tetragonal Ti$_{2}$CO$_{2}$ in I4/mmm, no. 139
functional: r2SCAN+rVV10
remark: without LO-TO splitting
highest optical phonon frequency at Γ: 750 1/cm

cubic perovskite cesium cadmium fluoride
functional: GW (G0W0@PBE)
theoretical energy gap: 6.0 eV

rhombohedral Ag$_{2}$I$_{3}$ in R$\bar{3}$c, no. 167
functional: LAK
mean density of states in a window of roughly ±0.2 eV centred on E$_{F}$: 0.987 states/eV per atom

hcp cadmium in P6$_{3}$/mmc, no. 194
functional: DFT (PBE)
mean atomic volume: 23 A^3/atom
expt.: volume = 21.59 Å³/atom (diffraction)

tetragonal CaAu$_{2}$Si$_{2}$ in I4/mmm, no. 139, on the lattice of CaNi2Si2
functional: DFT (PBEsol)
remark: without LO-TO splitting
highest optical phonon frequency at Γ: 671 1/cm

monoclinic GeCSi$_{10}$ in Cm, no. 8, +3.38% shear strain between [010] and [001]
functional: DFT-LDA
energy relative to the unstrained structure: 3.485 meV/atom
shearing stress (τ): 1.832 GPa

YScN2 in P4/mmm, -1.5% uniaxial strain along [100]
functional: DFT (PBE)
remark: without LO-TO splitting
highest optical phonon frequency at Γ: 512 1/cm

tetragonal ordered Ge$_{0.25}$Si$_{0.75}$ in P$\bar{4}$m2, no. 115, +1% biaxial strain in the (100) plane
functional: GFN1-xTB (tight binding)
mean atomic volume: 23 A^3/atom

ZrWTi2C4 in R-3m, -1.5% biaxial strain in the (0001) plane
functional: MACE-MPA-0 (machine-learned potential)
energy relative to the unstrained structure: 7.604 meV/atom
half-trace of the in-plane stress tensor (compression negative): -7.574 GPa

rhombohedral ordered InAs$_{0.5}$Sb$_{0.5}$ in R3m, no. 160
functional: DFT (PBEsol)
crystallographic density D$_{x}$: 5.636 g/cm³
average nearest-neighbor distance: 2.699 Å
length of lattice vector a: 4.461 Å
unit-cell edge length c: 43.74 Å
⟨d$_{NN}$⟩ (In site, 4-fold coordination): 2.734 Å

orthorhombic ordered W$_{0.5}$Mo$_{0.5}$Se$_{3}$ in Amm2, no. 38
functional: rVV10
enthalpy of formation: 0.0 eV/atom

MoS2, sheet, +0.8% uniaxial strain in its plane, at right angles to a shortest lattice vector
functional: hybrid DFT (HSE06)
ionisation energy: 6.4 eV

rhombohedral PdNi in R$\bar{3}$m, no. 166, +0.75% biaxial strain in the (0001) plane
functional: MEAM (force field)
mean atomic volume: 13 A^3/atom

monoclinic In$_{2}$Ga$_{2}$PAs$_{3}$ in Pm, no. 6
functional: HSE06@PBE
theoretical smallest direct gap: 0.806 eV

tetragonal MnCuInAl in P4mm, no. 99
functional: DFT (PBE)
mean atomic volume: 15 A^3/atom

tetragonal Cs$_{2}$CdPbBr$_{6}$ in P4/mmm, no. 123, +1.5% biaxial strain in the (100) plane
functional: DFT (r2SCAN)
theoretical smallest direct gap: 2.435 eV

BaCaTi2O6 in Pm, at 12 GPa
functional: DFT (PBEsol)
first-shell Ti bond distance (max.): 1.981 Å
relative volume variation: -6.473 %

ordered Ge$_{0.5}$Sn$_{0.5}$Cl$_{2}$, 2D sheet
functional: DFT (PBE)
ionisation energy: 6.8 eV

monoclinic ordered Ge$_{1.5}$Si$_{1.5}$N$_{4}$ in C2, no. 5
functional: DFT (r2SCAN)
effective mass of electrons: 0.37 m0

orthorhombic silver bromide in Cmcm, no. 63, on the lattice of InBr
functional: DFT (PBE)
effective mass of electrons: 0.24 m0
expt.: unstrained AgBr (phase not stated): electron mass = 0.2897 m_e (polaron mass, at 5 K or lower, cyclotron resonance)

SnSi4C2Ge3 in Cm, +2% biaxial strain in the (001) plane, other dimensions held
functional: GFN1-xTB (tight binding)
mean density of states in a window of roughly ±0.2 eV centred on E$_{F}$: 0.041 states/eV per atom
energy relative to the unstrained structure: 10.17 meV/atom
half-trace of the in-plane stress tensor (compression negative): 4.309 GPa

AlBAs2 in P3m1
functional: rVV10
enthalpy of formation: 0.2 eV/atom

hexagonal TaVC$_{2}$ in P$\bar{6}$m2, no. 187
functional: DFT (PBE)
mean atomic volume: 12 A^3/atom

orthorhombic Ru$_{5}$Ni$_{3}$ in Pmm2, no. 25
functional: DFT (PBEsol)
first-shell Ni bond distance (max.): 2.651 Å

tetragonal LiPSe$_{2}$ in P4/mmm, no. 123
functional: WC
lowest zone-centre optic mode frequency (negative when imaginary): -334.4 1/cm

trigonal ordered ZnSe$_{0.5}$Te$_{0.5}$ in P3m1, no. 156
functional: PBE+U
remark: without LO-TO splitting
highest optical phonon frequency at Γ: 198 1/cm

YPtBi in F-43m, +2% uniaxial strain along [111]
functional: PET-MAD-S 1.6+D3(BJ) (machine-learned potential)
energy relative to the unstrained structure: 2.909 meV/atom
uniaxial normal stress (compression negative): 1.880 GPa

trigonal ordered Sc$_{0.5}$Al$_{0.5}$N in P3m1, no. 156, -1.2% uniaxial strain along [11-20]
functional: DFT (PBEsol)
remark: doubtful
harmonic mean of the directional hole effective masses: 4.791 m0

LiAuTaCl6 in R3, at 0.5 GPa
functional: rev-vdW-DF2
mean density of states in a window of roughly ±0.2 eV centred on E$_{F}$: 0.630 states/eV per atom

trigonal NbW$_{3}$S$_{4}$Se$_{4}$ in P3m1, no. 156
functional: DFT (PBE)
mean density of states in a window of roughly ±0.4 eV centred on E$_{F}$: 0.199 states/eV per atom

A-type Y2O3 in P-3m1
functional: DFT (PBE)
length of lattice vector a: 3.670 Å
unit-cell edge length c: 5.898 Å
crystallographic density D$_{x}$: 5.451 g/cm³
average nearest-neighbor distance: 2.280 Å
shortest Y–neighbor distance in the first coordination shell: 2.205 Å
first-shell Y bond distance (max.): 2.581 Å
expt.: Y2O3 (bcc, Ia-3): density = 5.03 g/cm³

MgCd2Zn2Se5 in C2/m
functional: MACE-MPA-0 (machine-learned potential)
remark: without LO-TO splitting
highest optical phonon frequency at Γ: 217 1/cm